Simulation summary

MACE-MPA-0 (machine-learned potential) predicts that the (0001) surface of WPb2 (P6222) (10.1 Å film) has a surface energy per unit area of 0.32 J/m².
PBE gives ZrNbB4 (Immm) a near-Fermi-level density of states (DOS, window half-width ≈ 0.4 eV) of 0.252 states/eV per atom and a formation energy referenced to the P6/mmm phases of ZrB2 and NbB2 of -0.775 meV/atom.
PBEsol predicts that InGaAl2N4 (P-42m) (under +1% of biaxial strain in the (001) plane) has a lattice parameter a of 4.607 angstrom and a cell length c of 4.492 angstrom.
r²SCAN predicts that Mg on the Al site (MgAl) in delafossite AgAlO2 (R-3m) (1 in 7) has an energy of substitution of 2.64 eV.
PBE predicts that a neutral Ga vacancy in In3GaN4 (P3m1) (32-atom cell) has a mean radial displacement of the defect's first coordination shell (positive outward) of 0.328 angstrom and a maximum change in position of a host atom of 0.329 angstrom.
HSE06@PBE predicts that W2MoS3Se3 (Cm) has a computed band-gap energy of 1.29 eV.
LDA gives Ga on the Ge site (GaGe) (next to 4 Ge) in ordered Sn0.25Ge0.75 (P3m1) (1 in 27) a near-Fermi-level density of states (DOS, window half-width ≈ 0.4 eV) of 0.114 states/eV per atom.
PBE gives ordered Zr0.5Ti0.5Si2 (110) (C2/m) (3.5 Å film) (remark: doubtful: it includes the strain energy of another functional's geometry) a surface energy per unit area of 1.93 J/m².
r²SCAN gives wurtzite MgSe (11-20) (6.3 Å film) a surface energy per unit area of 0.54 J/m².
r²SCAN gives SiCO4 (C2221) a conduction-band effective mass of 0.55 m0.
PBEsol predicts that a neutral O interstitial in Al2GaBNP3 (Amm2) (32-atom cell) has a maximum change in position of a host atom of 0.679 angstrom.
r²SCAN gives a neutral Ge vacancy (site 5 of 9) in Ge9Si (Cm) (30-atom cell, Si-rich) (remark: doubtful) a formation energy E_f of 2.60 eV.
HSE06@PBE gives GaS (R-3m) (remark: doubtful: the step to a band edge, which was taken from another method's bands, may not hold here) a computed band-gap energy of 2.32 eV. In experiments on GaS (3-layer polytype, R-3m), the band gap is 2.55 eV (film, room-temperature photoluminescence).
PBEsol predicts that Rb2Cu2Cl3Br3 (Cm) has a mean Rb–neighbor distance (11 nearest neighbors) of 3.547 angstrom.
vdW-DF-C09 gives In2Al2AsSb3 (R3m) a near-Fermi-level density of states (DOS, window half-width ≈ 0.4 eV) of 0.040 states/eV per atom.
PBE0@PBE gives a sheet of MgZnCl4 (C2/m) (1 layer) an ionization potential (IP) of 9.37 eV.
PBEsol gives anti-rutile Ti2N (100) (12.3 Å film) a mean nearest-neighbour distance of 2.039 angstrom, a film thickness t from the outermost nuclear positions of 11.27 angstrom and a minimum distance between any two atoms of 1.965 angstrom.
PBE gives a neutral Si-site vacancy (VSi) in ordered Si0.5Ge0.5 (C2/c) (32-atom cell) a computed HOMO-LUMO gap of 0.000 eV.
PBE gives a thin (110)-oriented layer of AuMg (about 9 Å thick) a workfunction of 3.90 eV.
PBE predicts that the (001) surface of In2MoO6 (P42/mnm) (9.6 Å film) has an electron affinity of 3.42 eV.
SevenNet-0 (machine-learned potential) predicts that CdInAlO4 (Imma) has an average volume per atom of 12.6 Å^3/atom.
r²SCAN predicts that In3AsSb2 (10-10) (P-3m1) (7.1 Å film) (remark: doubtful) has a near-Fermi-level density of states (DOS, window half-width ≈ 0.2 eV) of 0.330 states/eV per atom.
HSE03 predicts that the (110) surface of zinc-blende GaAs (F-43m) (10.0 Å film) has a computed band-gap energy of 1.17 eV. Measurements on bulk GaAs (F-43m) find a band gap of 1.43 eV (bulk).
vdW-DF-C09 gives an atomically thin sheet of SnGeBi4Te8 (C2/m) (1 layer) (remark: doubtful: it includes the strain energy of another functional's geometry) an E_f of -0.16 eV atom⁻¹.